Q: What does HSE12s give for a cubic PdNa2H6(111) slab [Fm-3m] (film 16.7 angstroms in thickness)?
A: The computed smallest direct gap is 4.172 eV.

Q: What does HSE06@PBE give for monoclinic TeSe5 [C2]?
A: The computed smallest direct gap is 0.794 eV.

Task: estimate the PBEsol result for the (11-20) surface of Mg2Zn3S2Te3 [R3m] (4.2 Å film).
Answer: computed smallest direct gap 2.668 eV

Task: estimate the r2SCAN+rVV10 result for a cubic CoAsTe(001) slab [P2_13] (film 14.8 angstroms in thickness).
Answer: computed smallest direct gap 0.421 eV

Task: estimate the HSE06@PBE result for the (001) surface plane of powellite (MoCaO4) (film 8.5 angstroms in thickness).
Answer: computed smallest direct gap 5.242 eV
In the lab, bulk MoCaO4 (I41/a) shows a band gap of 3.87 eV (powder, optical band gap).

Task: estimate the SOGGA result for CdGe2O5 [P-1].
Answer: computed smallest direct gap 1.860 eV

Task: estimate the HSE06 result for a monoclinic AlGa4InSb6(010) slab [Cm] (film 6.5 angstroms in thickness).
Answer: computed smallest direct gap 1.624 eV

Q: What does HSE06+D3 give for rhombohedral As2SSe2 [R-3m]?
A: The computed smallest direct gap is 0.956 eV.

Q: What does PBEsol give for a tetragonal Sc2Sr2BaO6(101) slab [I4/mmm] (film 4.0 angstroms in thickness)?
A: The computed smallest direct gap is 3.239 eV.

Q: What does LDA give for an atomically thin sheet of monoclinic Sn2CdI6 [C2/m] (2L)?
A: The computed smallest direct gap is 1.981 eV.

Q: What does r2SCAN give for rock-salt AgBr [Fm-3m]?
A: The computed smallest direct gap is 3.192 eV.
When AgBr (phase not stated) is measured, the smallest direct gap is 4.44 eV (4.2 K, exciton peak plus binding energy, optical absorption).

Task: estimate the HSE06 result for rock-salt GaN [Fm-3m].
Answer: computed smallest direct gap 4.099 eV
Experimentally, GaN (2H, P63mc) has a band gap of 3.4 eV.

Q: What does HSE06 give for Bi3SbS6 [Cmc21]?
A: The computed smallest direct gap is 2.040 eV.

Q: What does PBEsol give for tetragonal Al2PSb [I-42d]?
A: The computed smallest direct gap is 1.109 eV.

Task: estimate the HSE06 result for an atomically thin sheet of monoclinic Pt2Se3Te [P2/m] (layer number N = 1).
Answer: computed smallest direct gap 1.378 eV

Q: What does HSE06+D3 give for an atomically thin sheet of rhombohedral Y2CI2 [R-3m] (layer number N = 1)?
A: The computed smallest direct gap is 1.643 eV and the orientationally averaged effective hole mass (harmonic average) is 0.342 mₑ.

Task: estimate the HSE06 result for a rock-salt PbPo(001) slab (film 6.6 angstroms in thickness).
Answer: computed smallest direct gap 1.304 eV

Q: What does HSE12 give for a hexagonal Mg3N2(10-10) slab [P6_3/mmc] (film 9.0 angstroms in thickness)?
A: The computed smallest direct gap is 1.554 eV.
When bulk Mg3N2 (Ia-3) is measured, the band gap is 2.8 eV.

Q: What does HSE06@PBE give for rhombohedral CdPbSTe [R3m]?
A: The computed smallest direct gap is 1.361 eV.

Task: estimate the HSEsol result for a monoclinic PbSbO2I(010) slab [P2_1/m] (film 10.6 angstroms in thickness).
Answer: computed smallest direct gap 3.282 eV
In experiments on bulk PbSbO2I (alloy, I4/mmm), the band gap is 2.48 eV (UV/Vis diffuse reflectance).

Task: estimate the HSE06 result for the (100) surface of K2HgGeSe4 [I-42m] (7.9 Å film).
Answer: computed smallest direct gap 3.062 eV

Q: What does HSE12s+SOC give for a tetragonal MgBa2F6(100) slab [I4/mmm] (film 4.0 angstroms in thickness)?
A: The computed smallest direct gap is 8.706 eV.

Q: What does HSE06 give for the (101) surface of HfO2 [P42/nmc] (5.8 Å film)?
A: The computed smallest direct gap is 6.179 eV.
Experimentally, bulk HfO2 (monoclinic, P21/c) has a smallest direct gap of 5.61 eV (powder, 300 K, diffuse reflectance).

Task: estimate the PBEsol result for a monoclinic GaLa2N3(001) slab [C2/c] (film 5.9 angstroms in thickness).
Answer: computed smallest direct gap 1.443 eV

Q: What does r2SCAN give for tetragonal SnMg3Se4 [I-42m]?
A: The computed smallest direct gap is 2.028 eV.

Q: What does r2SCAN give for InGa2Al2Sb5 [Cm]?
A: The computed smallest direct gap is 0.854 eV.

Q: What does HISS give for an orthorhombic Zn3HgSTe3(010) slab [Amm2] (film 21.2 angstroms in thickness)?
A: The computed smallest direct gap is 1.281 eV.

Q: What does HSEsol give for an orthorhombic In5PAs3Sb(100) slab [Imm2] (film 8.7 angstroms in thickness)?
A: The computed smallest direct gap is 1.208 eV.

Q: What does HISS+SOC give for a trigonal GaIn3As4(11-20) slab [P3m1] (film 8.4 angstroms in thickness)?
A: The computed smallest direct gap is 1.935 eV.
In the lab, bulk GaIn3As4 (alloy, F-43m) shows a band gap of 0.57 eV (13 K, photoluminescence).

Q: What does PBEsol+D3 give for a sheet of AsSe2 [C2/m] (3 layers)?
A: The computed smallest direct gap is 1.040 eV.

Task: estimate the PBEsol result for a hexagonal Sc2CS(11-20) slab [P6_3/mmc] (film 5.1 angstroms in thickness).
Answer: computed smallest direct gap 0.395 eV

Task: estimate the HSE03 result for orthorhombic MgCa2O3 [Immm].
Answer: computed smallest direct gap 5.615 eV